First-principles data

Q: What does LDA give for bismuth scandate (No. 99) (at 8 GPa)?
A: The computed bandgap energy is 1.08 eV.

Task: estimate the PBEsol result for SnSi₂Ge₃ (No. 44) (-3% uniaxial strain along [010], other dimensions held).
Answer: strain-induced change in total energy 9.796 meV per atom and stress along the uniaxial loading direction (positive for tension) -4.593 GPa

Task: estimate the PET-OMat-S+D3(BJ) (machine-learned potential) result for K₅SrCaP₃ (No. 119).
Answer: V/N 31.4 Å3/atom

Q: What does PBEsol give for GaAl₇P₈ (No. 6) (-2% uniaxial strain along [010]) (remark: without LO-TO splitting)?
A: The highest phonon wavenumber at q = 0 (without LO–TO splitting) is 440 cm⁻¹.

Task: estimate the PBEsol result for MgAgZn₂ (No. 225) (at 12 GPa) (remark: without LO-TO splitting).
Answer: highest phonon wavenumber at q = 0 (without LO–TO splitting) 296 cm⁻¹

When Fe3Si (Fm-3m) is measured, the volume is 11.24 Å³/atom (diffraction).
Task: estimate the PBEsol result for D03 triiron silicide.
Answer: V/N 10.6 Å3/atom

Q: What does PBE+D3(BJ) give for Hf₃V₂Se₆Te₄ (No. 156)?
A: The DOS within ~0.4 eV of EF is 0.433 states/eV per atom, the spin polarisation near the Fermi level is 42.64 % and the largest local magnetic moment (spin contribution) is 1.248 μ_B.

Q: What does PBE give for hafnium lead carbide MAX phase?
A: The V/N is 18.2 Å3/atom.

Task: estimate the LDA result for CdSnO₂ (No. 99).
Answer: computed lowest direct bandgap 1.088 eV

Q: What does MACE-MPA-0 (machine-learned potential) give for Zn₄SeSTe₂ (No. 10)?
A: The frequency of the lowest Γ-point optical mode (negative values denote imaginary frequencies) is -85.40 cm⁻¹.

Task: estimate the TPSS result for Sn₂SSe (No. 26) (remark: doubtful).
Answer: computed bandgap energy 0.77 eV

Task: estimate the r2SCAN+D3(BJ) result for PbSnO₂ (No. 119) (remark: doubtful: it includes the strain energy of another functional's geometry).
Answer: E − E(Pmma ordering) -2.182 meV per atom

Task: estimate the rigid-ion Morse (force field) result for SnGeO₄ (No. 14) (+1% biaxial strain in the (001) plane, other dimensions held).
Answer: strain-induced change in total energy 3.675 meV per atom and avg. in-plane stress (+ = tension) 5.390 GPa

Q: What does PBEsol give for Ge₃Si₃N₈ (No. 146) (-1.5% uniaxial strain along [0001])?
A: The V/N is 10.3 Å3/atom.

Q: What does LDA give for GaB₃P₄ (No. 215)?
A: The orientationally averaged effective hole mass (harmonic average) is 0.244 mₑ.

Q: What does PBEsol give for MgIn₃ (No. 65) (remark: doubtful: the k-mesh, or the interpolation on it, may be too coarse)?
A: The DOS within ~0.2 eV of EF is 0.410 states/eV per atom and the mean Fermi velocity ⟨vF⟩ is 10.03 10⁵ m/s.

Q: What does PBE give for LuV4Si2 (P42/mnm)?
A: The formation enthalpy is -0.39 eV/atom.

Q: What does MACE-MPA-0 (machine-learned potential) give for lithium bismuthate (No. 161)?
A: The V/N is 12.1 Å3/atom.

Task: estimate the PBEsol result for NaTaS₃ (No. 161).
Answer: V/N 20.7 Å3/atom

Q: What does PBEsol give for RhPtTi₂ (No. 123)?
A: The frequency of the lowest Γ-point optical mode (negative values denote imaginary frequencies) is 112.8 cm⁻¹.

Q: What does SevenNet-l3i5 (machine-learned potential) give for CuPt-ordered GaAlAs2 (R3m) (-1.5% uniaxial strain along [0001])?
A: The V/N is 23.6 Å3/atom.

Q: What does vdW-DF-cx give for lanthanum disilicate (No. 11)?
A: The computed bandgap energy is 4.94 eV.

Q: What does MACE-MPA-0 (machine-learned potential) give for InNbC₂ (No. 156) (P3m1 order with 25% unlike pairs)?
A: The formation enthalpy is 0.55 eV/atom.

Task: estimate the PBE result for Ga₄AlP₅ (No. 119).
Answer: elastic tensor component C13 54.32 GPa, elastic tensor component C33 125.1 GPa, elastic tensor component C44 63.41 GPa, polycrystalline Poisson's ratio ν (Hill average) 0.234, Vickers hardness (empirical model) 7.598 GPa and longitudinal sound speed in the polycrystalline material 6.292 km s⁻¹